Compound & Space group & System & Theory & Remark & Result & lab value \\
\hline
Au$_{3}$AgNb$_{6}$ & Amm2 & - & PET-OMat-S (machine-learned potential) & - & shear modulus (Hill average) 42.34 GPa; Young's modulus (Hill average) 116.5 GPa; Poisson's ratio (Hill average) 0.376; longitudinal speed of sound in a polycrystal 4.294 km/s; transverse speed of sound in a polycrystal 1.914 km/s; elastic Debye temperature 245.1 K & - \\
Ni$_{3}$IrZr$_{2}$Si$_{4}$ & P-4m2 & +1% biaxial strain in the (001) plane & TPSS & - & density of states within about 0.2 eV of the Fermi level 0.391 states/eV per atom & - \\
AlGaZnS$_{4}$ & I-4 & - & r2SCAN & - & theoretical band gap 3.52 eV & - \\
Al$_{2}$Co$_{2}$AuFeTi$_{2}$ & P-4m2 & -1.5% biaxial strain in the (001) plane & PBEsol & - & strain normal to the (001) plane 1.793 % & - \\
Ni$_{6}$NbGe$_{6}$ & P6/mmm & - & PBEsol & - & elastic constant C33 396.1 GPa; elastic constant C44 79.37 GPa; Poisson's ratio (Hill average) 0.297; longitudinal speed of sound in a polycrystal 5.786 km/s; transverse speed of sound in a polycrystal 3.107 km/s; elastic Debye temperature 441.3 K & - \\
AlLi$_{2}$BSe$_{4}$ & I-4 & - & PBEsol & - & elastic Debye temperature 286.2 K & - \\
Hf$_{5}$Al$_{15}$La$_{3}$O$_{37}$ & Cc & - & PBEsol & doubtful: the cell isn't fully relaxed & bulk modulus 133 GPa & - \\
HgCs$_{2}$Se$_{2}$ & C2/m & +2.4% biaxial strain in the (001) plane & HSEsol & - & theoretical band gap 2.41 eV & HgCs2Se2 (Pbam): optical gap = 3.0 eV (at an unstated temperature, by diffuse reflectance, on a powder) \\
PbSnPd$_{5}$ & P4/mmm & +1% uniaxial strain along [001] & r2SCAN & - & mean transverse strain -0.396 % & - \\
CoTi$_{3}$Hf$_{3}$SeS & P-6 & - & HISS+SOC & - & theoretical band gap 0.00 eV & - \\
Co$_{8}$V$_{3}$Ti & P-4m2 & - & PBEsol & - & theoretical band gap 0.00 eV & - \\
O & P4$_{1}$2$_{1}$2 & - & HSE06+D3(BJ) & - & theoretical band gap 4.09 eV & - \\
AlGaN2 & P3m1 & - & LAK & - & mean electron mass 0.25 electron masses & - \\
BeP$_{2}$ & P2$_{1}$/c & - & PBEsol & doubtful & mean electron mass 0.45 electron masses & - \\
BiMnLi & P4/nmm & - & MACE-MPA-0 (machine-learned potential) & not the ground state; without LO-TO splitting & top optical phonon 284 cm⁻¹ & - \\
Ca2Ir3As4 & P4mm & +0.75% uniaxial strain along [001] & PET-MAD-S 1.6 (machine-learned potential) & - & volume 19.1 Å³ per atom & - \\
Ag$_{3}$Nb & P4/nmm & - & PBEsol & - & reflectance at 589 nm 66.47 %; refractive index at 589 nm 2.161; extinction coefficient at 589 nm 3.973; refractive index at 193 nm 0.967; extinction coefficient at 193 nm 1.772 & - \\
ZrBa$_{2}$GeO$_{6}$ & P4/mmm & - & evGW0@PBEsol & - & theoretical smallest direct gap 5.468 eV; median energy of the optical transitions 11.41 eV & - \\
Ga$_{2}$In$_{4}$N$_{3}$As$_{3}$ & P3m1 & - & PET-OMat-S (machine-learned potential) & - & volume 20.6 Å³ per atom & - \\
Sc$_{3}$Se$_{2}$S & Immm & - & r2SCAN & - & energy of formation -1.92 eV per atom & - \\
tetragonal TiBaO$_{3}$ & P4mm & - & SCAN & - & median energy of the optical transitions 7.023 eV & - \\
NaHCl$_{2}$ & Pnnm & +4.5% uniaxial strain along [010] & PBEsol & - & theoretical band gap 5.45 eV & - \\
ordered Nb$_{0.5}$Ta$_{0.5}$TiO$_{4}$ & C222 & - & r2SCAN & - & volume 12.5 Å³ per atom & - \\
36H-SiC & - & - & PET-MAD-S 1.6+D3(BJ) (machine-learned potential) & - & energy of formation -0.36 eV per atom & SiC (β, cubic, F-43m): formation enthalpy = -65.3 kJ/mol (298 K) \\
HfTa2SiC4 & P3m1 & - & HISS & without LO-TO splitting & top optical phonon 755 cm⁻¹ & - \\
K2SrZn2Se3S & P1 & P1 order with 44% unlike pairs & HSE06 & - & volume 28.3 Å³ per atom & - \\
AuRbF$_{6}$ & R-3 & -0.5% biaxial strain in the (0001) plane & SevenNet-0 (machine-learned potential) & - & volume 17.6 Å³ per atom & - \\
DyCu₃B₂ & No. 191 & - & HSE06 & - & theoretical band gap 0.00 eV & - \\
TaZrSi & P-62m & - & PBEsol & without LO-TO splitting & top optical phonon 449 cm⁻¹ & - \\
Fe$_{2}$P$_{2}$O$_{7}$ & P2$_{1}$/c & - & PBEsol+U & - & largest spin moment on one atom 3.721 μB & - \\
Ir$_{2}$RuTi & P4/mmm & - & SCAN & - & volume 13.8 Å³ per atom & - \\
ordered InZrSe$_{1.5}$S$_{1.5}$ & Pm & +3% biaxial strain in the (001) plane, other dimensions held & r2SCAN & - & theoretical band gap 0.00 eV & - \\